At the PBE level, SnMg2SiO6 [No. 146] (ε_biax = +3% in the (0001) plane, all other strains zero) shows a computed minimum direct energy gap of 2.962 eV. At the PBEsol level, NiCoRu [No. 8] (+1.2% isotropic strain within the (100) plane) shows a lattice parameter along the a axis of 10.84 Å, a unit-cell edge length b of 2.576 Å, a lattice constant c of 5.116 Å, a ρ of 10.45 g/cc, a mean distance to the closest neighbouring atom of 2.497 Å and a distance from nickel to the closest atom in its first coordination shell of 2.509 Å. According to r2SCAN, Ti2Ta2Ir5Ni [P4mm] has an average DOS within approximately ±0.2 eV of the Fermi level of 0.843 states/eV per atom. According to PBEsol, lutetium tantalate [No. 115] (under 12 GPa) (remark: doubtful) has a mean atomic volume of 10 Å³ per atom. Experimentally, LuTaO4 (P2/c) at ambient pressure has a volume of 11.92 Å³/atom (diffraction).